Calculated properties

Within DFT (r2SCAN), BiInMg2 (No. 59) is found to have an a of 5.367 Å, a b of 7.028 Å, a c-axis length of 5.325 Å, a ρ of 6.158 g/cm³, an average distance from each atom to its closest neighbor of 3.151 Å and a smallest interatomic separation of 3.134 Å.
Within DFT (r2SCAN), a neutral native In interstitial in Al4InPt3Ca2 (No. 115) (cell size N_atoms = 30) is found to have a mean density of states in a window of roughly ±0.4 eV centred on E_F of 0.403 states/eV per atom.
Within MACE-MPA-0 (machine-learned potential), Pb4CdTe5 (Immm) is found to have a formation energy of -0.40 eV/atom.
In the lab, bulk GeP (C2/m) shows a band gap of 0.9 eV. A sheet of GeP (P-3m1) (3 layers) was studied in r2SCAN+D3(BJ), where its calculated band gap equals 0.53 eV.
A neutral vacant Si site in Rh2MgSi (No. 63) (24 atoms per supercell, pure elements as reference) was studied in DFT (r2SCAN), where its formation energy E_f equals 3.40 eV.
A Zr-for-vanadium substitution (site 1 of 3) in NiVNb (No. 38) (1 in every 12 substituted) was studied in BEEF-vdW, where its mean density of states in a window of roughly ±0.4 eV centred on E_F equals 1.184 states/eV per atom.
A neutral Cr-on-W antisite (site 2 of 2) in NbW4CrN6 (P-6m2) (48-atom cell) was studied in DFT-PBEsol (remark: not the ground state; doubtful), where its mean radial displacement of the defect's first coordination shell (positive outward) equals -0.012 Å and its maximum atomic displacement in the host lattice equals 0.123 Å.
A (001) slab of RhNb (No. 10) (slab thickness = 4.5 Å) was studied in HSE03, where its mean density of states in a window of roughly ±0.2 eV centred on E_F equals 1.065 states/eV per atom.
ZrNi2Si2 (I4/mmm) was studied in vdW-DF-cx, where its mean density of states in a window of roughly ±0.2 eV centred on E_F equals 0.591 states/eV per atom.
Within mBEEF, P substituting for O (site 2 of 2) in Ba2Ir3O9 (I23) (1 in 18) is found to have a mean density of states in a window of roughly ±0.4 eV centred on E_F of 0.471 states/eV per atom.
Sb2SSe2 (No. 160) was studied in r2SCAN+rVV10 (remark: doubtful: it includes the strain energy of another functional's geometry), where its formation energy equals -0.27 eV/atom.
Within DFT (r2SCAN), an Ag-for-Ir substitution in AlGa4Ir (No. 140) (25% Ag substitution) (remark: doubtful: the k-mesh, or the interpolation on it, may be too coarse) is found to have an a of 6.405 Å and a c-axis length of 9.847 Å.
The (010) surface of orthorhombic BeSiN2 (Pna21) (5.7 Å film) was studied in PET-OMat-S (machine-learned potential), where its surface energy γ equals 2.23 J/m^2.
In experiments on SnO2 (P42/mnm), the ionisation energy is 7.9 eV (valence band maximum relative to vacuum). A (101) slab of rutile SnO2 (No. 136) (slab thickness = 8.0 Å) was studied in HSEsol, where its ionization energy equals 8.31 eV.
Within r2SCAN+D3(BJ)-ATM, Cu substituting for Zn in LiNbO3-type ZnGeO3 (R3c) (1 in 8) is found to have a total spin moment m_s of the cell of 1 μB and a largest single-site spin moment (m_max) of 0.680 μB.
A Ge-for-Bi substitution (site 2 of 5) in Bi5SbS4Te5 (No. 8) (10% Ge substitution) was studied in MVS, where its calculated widest gap in the density of states around E_F equals 0.815 eV and its calculated HOMO-LUMO gap equals 0.000 eV.
Within DFT-PBEsol, the (11-20) surface of Sc2SbTe (R-3m) (4.1 Å film) is found to have a mean density of states in a window of roughly ±0.2 eV centred on E_F of 0.833 states/eV per atom.
Within DFT (r2SCAN), a Te-for-As substitution (4-fold site) in Cu4AgCa2As3 (No. 21) (1 in every 9 substituted) is found to have an a of 5.863 Å, a b of 5.852 Å, a c-axis length of 10.47 Å, a mean dopant–neighbour distance over the 4 closest atoms of 2.730 Å and a per-atom volume change ΔV/V_0 of 1.940 %.
Within rigid-ion Morse (force field), MnBa2O3 (No. 15) (remark: not the ground state) is found to have a Voigt–Reuss–Hill shear modulus of 27.28 GPa, an aggregate Young's modulus Y (VRH) of 71.07 GPa and a Poisson's ratio (Voigt–Reuss–Hill average) of 0.303.
Within hybrid DFT (HSE06), a (110) slab of Ir4La8Ba (No. 12) (slab thickness = 8.2 Å) (remark: doubtful: it includes the strain energy of another functional's geometry) is found to have a surface energy γ of 0.79 J/m^2.
SnMgBaAs2 (No. 36) was studied in PET-OMat-S (machine-learned potential), where its bulk modulus equals 29 GPa.
A Cd-for-Au substitution in Zn4AuRh3 (No. 47) (1 in every 4 substituted) was studied in DFT (r2SCAN), where its mean density of states in a window of roughly ±0.4 eV centred on E_F equals 0.297 states/eV per atom.
A (10-10) slab of AlGa5N3As3 (No. 157) (slab thickness = 10.7 Å) was studied in DFT-PBEsol, where its surface energy γ equals -0.10 J/m^2.
Within DFT (r2SCAN), a (100) slab of PtV7 (No. 139) (slab thickness = 10.5 Å) is found to have a surface energy γ of 2.82 J/m^2.
PtNi (No. 12) was studied in DFT (r2SCAN), where its a equals 5.340 Å, its b equals 5.340 Å and its c-axis length equals 7.844 Å.
Neutral interstitial O in SnGa2MgN4 (No. 6) (cell size N_atoms = 32) was studied in hybrid DFT (HSE06), where its calculated widest gap in the density of states around E_F equals 2.213 eV and its calculated HOMO-LUMO gap equals 2.213 eV.
The (11-20) surface of TiTaAlN (P-6m2) (7.5 Å film) was studied in DFT (r2SCAN), where its average distance from each atom to its closest neighbor equals 2.219 Å, its distance between the top and bottom atomic planes of the slab equals 6.005 Å and its smallest interatomic separation equals 1.940 Å.
Within DFT (r2SCAN), a (11-20) slab of AcCsS2 (No. 166) (slab thickness = 11.1 Å) is found to have an ionization energy of 4.08 eV.
Within hybrid DFT (HSE06), Al2GaNiRh2Ti3 (No. 38) is found to have a formation energy of -0.86 eV/atom.
Within hybrid DFT (HSE06), Au2SmSi2 (No. 139) is found to have a mean density of states in a window of roughly ±0.2 eV centred on E_F of 0.385 states/eV per atom, a spin polarisation in the vicinity of the Fermi level of 40.48 % and a largest single-site spin moment (m_max) of 5.786 μB.
Pb substituting for In in InAl5Sb6 (P3m1) (1 in 4) was studied in vdW-DF2 (remark: doubtful: it includes the strain energy of another functional's geometry), where its substitutional energy equals 0.92 eV.
ScHf3As2 (No. 115) was studied in DFT-PBEsol (remark: doubtful), where its mean density of states in a window of roughly ±0.4 eV centred on E_F equals 0.651 states/eV per atom and its ΔH_mix relative to Sc2As (P4/nmm) and Hf2As (P4/nmm) equals 52.20 meV/atom.